Ag4In [Pnma]
functional: r²SCAN
shear modulus of elasticity: 20 GPa
Young's modulus: 56 GPa

Ac2Li2Sn3 [Cmcm]
functional: r²SCAN+rVV10
shear modulus of elasticity: 35 GPa
Young's modulus: 84 GPa

InNa2Pt3 [R-3m]
functional: r²SCAN
shear modulus of elasticity: 47 GPa
Young's modulus: 124 GPa

As7Ge4InRb2 [Pmn2_1]
functional: r²SCAN+rVV10
shear modulus of elasticity: 16 GPa
Young's modulus: 41 GPa

Au2GeSe4Sr [I222]
functional: r²SCAN+rVV10
shear modulus of elasticity: 10 GPa
Young's modulus: 27 GPa

YNb15B16 [Cmm2]
functional: r²SCAN
shear modulus of elasticity: 196 GPa
Young's modulus: 469 GPa

Al5Mn3 [I4/mmm]
functional: r²SCAN
shear modulus of elasticity: 86 GPa
Young's modulus: 200 GPa

LaRhO3 [Cmcm]
functional: r²SCAN
shear modulus of elasticity: 81 GPa
Young's modulus: 214 GPa

Al4HoTi2 [I4/mmm]
functional: r²SCAN
shear modulus of elasticity: 70 GPa
Young's modulus: 171 GPa

dicalcium cuprate [Immm]
functional: r²SCAN
shear modulus of elasticity: 71 GPa
Young's modulus: 179 GPa

Cu12IrO16P3 [P1]
functional: r²SCAN
shear modulus of elasticity: 27 GPa
Young's modulus: 73 GPa

SSc3Te2 [Immm]
functional: r²SCAN
shear modulus of elasticity: 40 GPa
Young's modulus: 101 GPa

CdNTi2 [P6_3/mmc]
functional: r²SCAN
shear modulus of elasticity: 92 GPa
Young's modulus: 227 GPa

CaMn2Sb2 [P-3m1]
functional: r²SCAN+rVV10
shear modulus of elasticity: 28 GPa
Young's modulus: 70 GPa

Au2BiCa2 [Cmmm]
functional: r²SCAN+rVV10
shear modulus of elasticity: 23 GPa
Young's modulus: 62 GPa

orthorhombic lanthanum lutetium oxide
functional: r²SCAN+rVV10
shear modulus of elasticity: 76 GPa
Young's modulus: 197 GPa

HfGa [Pbcm]
functional: r²SCAN
shear modulus of elasticity: 83 GPa
Young's modulus: 206 GPa

MnO4Sc2 [Imma]
functional: r²SCAN
shear modulus of elasticity: 56 GPa
Young's modulus: 150 GPa

Ge2InYb2 [P4/mbm]
functional: r²SCAN+rVV10
shear modulus of elasticity: 44 GPa
Young's modulus: 108 GPa

Ca2Mn3O8 [C2/m]
functional: r²SCAN
shear modulus of elasticity: 64 GPa
Young's modulus: 167 GPa

La2MgGa6 [P-3m1]
functional: r²SCAN
shear modulus of elasticity: 45 GPa
Young's modulus: 111 GPa

Ge3V5 [I4/mcm]
functional: r²SCAN
shear modulus of elasticity: 113 GPa
Young's modulus: 268 GPa

L12 scandium trialuminide [Pm-3m]
functional: DFT-LDA
shear modulus of elasticity: 80 GPa
Young's modulus: 188 GPa
experimental value: shear modulus = 68 GPa (L1_2, 298 K), Young's modulus = 164.2 GPa (polycrystal, ultrasonic pulse echo)

Cu2Ga2TeS3 [C2]
functional: r²SCAN
shear modulus of elasticity: 35 GPa
Young's modulus: 92 GPa